First-principles data

1. W2MoN3 (space group Amm2), -1.5% biaxial strain in the (010) plane: BLYP calculated energy gap 0.00 eV
2. MgTiO3 (space group P4mm): SevenNet-l3i5 (machine-learned potential) mean atomic volume 12.9 Å3/atom; vs lab value: MgTiO3 (R-3): volume = 10.25 Å³/atom (diffraction)
3. fcc Ir (space group Fm-3m): rev-vdW-DF2 mean atomic volume 14.3 Å3/atom; vs lab value: volume = 14.15 Å³/atom (diffraction)
4. orthorhombic MgGeSb2 (space group Pna21), +1% equibiaxial strain in (001), other strain components zero: DFT (PBE) electron band mass 0.04 m₀
5. orthorhombic Zr3GeO8 (space group Pmm2): MACE-MPA-0 (machine-learned potential) (remark: without LO-TO splitting) highest Γ-point phonon frequency 773 cm⁻¹
6. rhombohedral SnGaCo4Mn2 (space group R-3m): MACE-MPA-0 (machine-learned potential) G_Hill 79.85 GPa, Young's modulus (Voigt–Reuss–Hill average) 206.2 GPa, stiffness matrix element C11 310.3 GPa, stiffness matrix element C12 107.1 GPa, stiffness matrix element C13 78.07 GPa, stiffness matrix element C33 335.0 GPa
7. monoclinic AlGaAs2 (space group Pm): r2SCAN meta-GGA density ρ 4.486 g/cm3, mean nearest-neighbour distance 2.455 Å
8. rhombohedral AuNaC2N2 (space group R-3), +1% equibiaxial strain in (0001), other strain components zero: r2SCAN meta-GGA calculated energy gap 1.87 eV
9. MgCoO3 (space group R-3): r2SCAN+rVV10 stiffness matrix element C44 93.03 GPa, largest atomic spin magnetic moment 0.678 μB, Hill-averaged Poisson ratio 0.288, polycrystalline longitudinal sound velocity 8.271 km s⁻¹, polycrystalline transverse sound velocity 4.512 km s⁻¹, Debye temperature derived from elastic moduli 714.3 K
10. LiIrIn2 (space group Fm-3m): DFT (PBE) stiffness matrix element C44 68.15 GPa, Hill-averaged Poisson ratio 0.332, polycrystalline longitudinal sound velocity 3.906 km s⁻¹, polycrystalline transverse sound velocity 1.958 km s⁻¹, Debye temperature derived from elastic moduli 252.5 K
11. CrMnV2O8 (space group C2/m), +0.5% biaxial strain in the (001) plane: DFT (PBE) mean atomic volume 12.2 Å3/atom
12. rhombohedral NbHfC2 (space group R-3m), constrained to the TaNbC2 lattice: LAK D(E) averaged from about 0.2 eV below to about 0.2 eV above E_F 0.229 states/eV per atom